Calculated properties

Co2 O4 Pd1 Si1 in Fmm2 | r²SCAN | maximum site-projected spin moment 2.539 Bohr magnetons
Ga1 In1 S1 Se1 in Pmn2_1, -2% biaxial strain in the (001) plane | r²SCAN | cell parameter a 3.787 angstrom | lattice constant b 4.797 angstrom | length of lattice vector c 10.39 angstrom | density 5.201 g/cc | average nearest-neighbor distance 2.437 angstrom | minimum first-shell coordination distance d_min of S 2.371 angstrom
NbMn2S6 in C2/m | LDA | net magnetic moment μ 0.6 μB per atom
C6H10Cl4N4Pt in P-1 | HSE06+D3 | cell parameter a 7.067 angstrom | lattice constant b 7.200 angstrom | length of lattice vector c 7.295 angstrom | density 2.466 g/cc | average nearest-neighbor distance 1.275 angstrom | minimum first-shell coordination distance d_min of Pt 2.300 angstrom [expt.: a = 7.022 Å (293 K, powder X-ray diffraction, on the paper's own axes)]
Mo8 Nb1 Ta1 in P4/m, -0.5% biaxial strain in the (100) plane | CHGNet 0.3.0 (machine-learned potential) | volume per atom 16 A^3/atom
Hg1 Mg1 S4 Zn2 in I-42m | MACE-MPA-0 (machine-learned potential) | Voigt–Reuss–Hill shear modulus 23.52 GPa | aggregate Young's modulus Y (VRH) 62.46 GPa | C11 75.94 GPa | C12 50.18 GPa | C13 52.24 GPa | C33 83.28 GPa
1T-SnSe2, +1.5% biaxial strain in the (10-10) plane, other dimensions held | r2SCAN+D3(BJ) | electron effective mass 0.35 mₑ [expt.: SnSe2 (P-3m1): electron mass 0.4 m_e (single crystal, effective mass, n-type, uncertainty 0.2)]
Ag2 Ca1 O4 Sr1 in C2/c | r²SCAN | ΔHf -1.7 eV per atom
In3 S4 in Fd-3m, +1% uniaxial strain along [001], other dimensions held | GGA-PBEsol | DOS near EF (about ±0.4 eV) 0.329 states/eV per atom | energy relative to the unstrained structure 0.428 meV per atom | uniaxial stress σ (positive in tension) 0.723 GPa
Al3 Ge1 Sc2 Si1 in P-1, P-1 order with 100% unlike pairs | r²SCAN | volume per atom 17 A^3/atom
Co1 Hf3 Ir1 Si4 in Cm | r²SCAN | volume per atom 16 A^3/atom
Ca1 Ce2 O4 in Fd-3m | MACE-MPA-0+D3(BJ) (machine-learned potential) | volume per atom 17 A^3/atom
Mo1 N5 Zr4 in R-3m | GGA-PBEsol | ΔHf -1.6 eV per atom
Ag3 Cu4 Rh1 in I4/mmm | MACE-MPA-0 (machine-learned potential) (remark: without LO-TO splitting) | highest-frequency Γ mode without LO–TO splitting 201 cm⁻¹
Pb3 S1 Se1 Sn1 Te2 in Fmm2 | GGA-PBEsol (remark: doubtful: the cells may differ in a second way, such as a distortion that only some of them made, so their differences needn't come from the stated change) | energy difference ΔE with respect to the Pmm2 arrangement having 46% dissimilar-atom pairs -7.008 meV per atom
Mg3Ag2P2S in P4/mmm, at 8 GPa | PET-OMAD-S (machine-learned potential) | volume per atom 16 A^3/atom
Co3 Ir3 Mo2 in Pm, +1.5% uniaxial strain along [100] | GGA-PBEsol | computed band gap 0.0 eV
C26H12S8 in P-1 | HSE12 (remark: doubtful) | harmonic mean of the directional hole effective masses 1.162 mₑ
O5 Pb1 Rh1 Sr2 in Immm | PET-MAD-S 1.6 (machine-learned potential) | volume per atom 15 A^3/atom
Fr1 Rb2 Te4 V1 in I-42m, on the lattice of FrRb2TaTe4 | DSH | computed direct band gap 2.581 eV
As3 Gd2 Ir4 Mn1 in P-4m2 | r²SCAN | lowest Γ-point phonon frequency excluding acoustic modes (imaginary reported as negative) 56.06 cm⁻¹
Ba4YSbS8 in Cmmm | r²SCAN (remark: doubtful) | electron effective mass 0.43 mₑ
CoPt4Ni8 in C2/m | optPBE-vdW | net magnetic moment μ 0.6 μB per atom
Ga2 Se1 Te1 in Ima2, +1.5% biaxial strain in the (001) plane | GW (G₀W₀@HSE06) | computed band gap 0.7 eV [expt.: GaTe0.5Se0.5 (alloy, monoclinic, C2/m): band gap 1.8 eV (nanostructure, photoluminescence)]
Cd2 S2 Se1 Sn1 in I4mm | GGA-PBEsol | density 6.153 g/cc | average nearest-neighbor distance 2.723 angstrom | cell parameter a 3.962 angstrom | length of lattice vector c 16.73 angstrom | average Sn-site bond length (6 nearest neighbors) 2.815 angstrom
O6 Pb2 Sn1 Ti1 in P4/mmm | vdW-DF-C09 (remark: doubtful: it includes the strain energy of another functional's geometry) | ΔHf -2.0 eV per atom
Ba1 Mn4 P4 Y1 in P4/mmm, at 3 GPa | LDA (remark: doubtful) | volume per atom 15 A^3/atom
Pb2Y2ZnW2O12 in R-3, +1% biaxial strain in the (0001) plane | r²SCAN | computed band gap 2.9 eV
Hf1 Se2 Te2 V1 in P3m1 | r2SCAN+D3(BJ) | density 6.980 g/cc | average nearest-neighbor distance 2.671 angstrom | cell parameter a 3.719 angstrom | average V-site bond length (6 nearest neighbors) 2.641 angstrom
Cl4 Sb4 Se3 Te1 in P3m1 | rVV10 | C33 31.07 GPa | C44 12.80 GPa | Poisson's ratio (Voigt–Reuss–Hill average) 0.282
rock-salt NaF | GGA-PBEsol | harmonic mean of the directional hole effective masses 2.335 mₑ
Cd1 Se3 Te2 Zn4 in Cm, +1.6% biaxial strain in the (001) plane | LDA (remark: doubtful) | harmonic mean of the directional hole effective masses 0.148 mₑ